DFT results

crystal & space group & case & expt. & method & remark & result \\
\hline
Ta3Co2Ga3 & #189 & - & - & WC & - & DOS within ~0.2 eV of EF 0.862 states/eV per atom \\
InSe3 & #63 & - & - & r2SCAN+D3(BJ) & - & calculated density 6.195 g/cm3; average nearest-neighbor distance 2.731 angstrom; cell parameter a 3.838 angstrom; unit-cell parameter b 26.71 angstrom; unit-cell edge length c 3.678 angstrom; mean bond length between the In site and its 9 nearest neighbours 3.100 angstrom \\
ordered Ga0.25In0.75N & #44 & - & - & TASK & - & calculated minimum direct band gap 1.100 eV \\
Ge3S4Te2 & P3m1 & - & - & PBEsol+D3(BJ) & - & DOS within ~0.2 eV of EF 0.482 states/eV per atom \\
NaCdF3 & #161 & -2% uniaxial strain along [11-20] & - & PBEsol & - & E_onset (α = 10 μm⁻¹) 4.848 eV; reflectance at 589 nm 4.416 %; index of refraction at 589 nm 1.532; extinction coefficient κ (λ = 589 nm) 0.000; index of refraction at 193 nm 1.627; extinction coefficient κ (λ = 193 nm) 0.485 \\
CsLiGeF6 & #149 & - & - & PBEsol+D3 & without LO-TO splitting & highest Γ-point phonon frequency 589 1/cm \\
VS2 & Pa-3 & - & - & PBEsol+SOC & - & net magnetic moment μ 1.00 Bohr magnetons per atom \\
Ta3W & #71 & - & - & TPSS & - & DOS within ~0.2 eV of EF 0.927 states/eV per atom; average Fermi velocity 5.025 10⁵ m/s \\
Pb2TaO4 & #139 & - & - & PBEsol & - & formation enthalpy -1.80 eV atom⁻¹ \\
Sn6H16O4P2 & #2 & +0.75% biaxial strain in the (100) plane & - & HSE06+D3 & - & longest Sn bond length in the first coordination shell 1.713 angstrom; ε⊥ (normal to the (100) plane) -1.057 % \\
HfTa2Te6 & #12 & at 1 GPa & - & r2SCAN+D3(BJ) & - & DOS within ~0.2 eV of EF 0.527 states/eV per atom \\
WRhNi2 & #139 & - & - & AM05 & - & DOS within ~0.2 eV of EF 0.702 states/eV per atom; average Fermi velocity 3.310 10⁵ m/s \\
Ca2TaPt4Si3 & #115 & - & - & vdW-DF3-opt2 & - & DOS within ~0.2 eV of EF 0.667 states/eV per atom \\
Au8Zn2Mg & C2/m & on the lattice of Au8Zn2Ga & - & PET-MAD-S 1.6 (machine-learned potential) & - & G_Hill 14.03 GPa; Hill-averaged Young's modulus 39.81 GPa; VRH Poisson's ratio 0.419; polycrystalline longitudinal sound velocity 2.567 km s⁻¹; S-wave velocity of the polycrystalline material 0.959 km s⁻¹; Debye temperature from elastic constants 125.7 K \\
NiRhAl2 & #44 & - & - & r2SCAN & - & calculated density 6.823 g/cm3; average nearest-neighbor distance 2.486 angstrom; cell parameter a 2.859 angstrom; unit-cell parameter b 7.636 angstrom; unit-cell edge length c 4.807 angstrom; mean bond length between the Rh site and its 12 nearest neighbours 2.668 angstrom \\
In13C2 & #166 & - & - & r2SCAN & - & DOS within ~0.4 eV of EF 0.321 states/eV per atom \\
Ti6W5Al & Immm & +1.5% uniaxial strain along [100] & - & r2SCAN & - & DOS within ~0.4 eV of EF 1.063 states/eV per atom; E_strained − E_unstrained 1.842 meV per atom; tension-positive uniaxial stress 2.701 GPa \\
LaPd3B & Pm-3m & - & volume 15.13 Å³/atom (diffraction) & PBEsol & - & volume 16.4 A^3/atom \\
CuSiP2 & I-42d & - & - & PET-OMAD-S (machine-learned potential) & without LO-TO splitting & highest Γ-point phonon frequency 463 1/cm \\
C20H8Cl4N2 & #14 & at 4 GPa & C20H8Cl4N2 (P21/c) at ambient pressure: volume 11.88 Å³/atom (150 K, diffraction) & r2SCAN+D3(BJ) & - & volume 9.8 A^3/atom \\
C6H4N2O4 & #14 & at 1.5 GPa & C6H4N2O4 (P21/c) at ambient pressure: volume 10.42 Å³/atom (diffraction) & PET-OMAD-S+D3(BJ) (machine-learned potential) & - & volume 9.1 A^3/atom \\
Mn2Fe5Co & #156 & - & - & PBEsol & - & formation enthalpy -0.03 eV atom⁻¹ \\
Y4RuNi3 & I4/mmm & +0.75% biaxial strain in the (001) plane & - & r2SCAN & - & calculated VBM–CBM gap 0.00 eV \\
MoW6 & C2/m & - & - & optB88-vdW & - & calculated VBM–CBM gap 0.00 eV \\